{"compound": "rock salt caesium chloride", "method": "r2SCAN", "melting temperature Tm [K]": 791.1, "experimental value": "melting point = 918 K (evaluated literature value)"}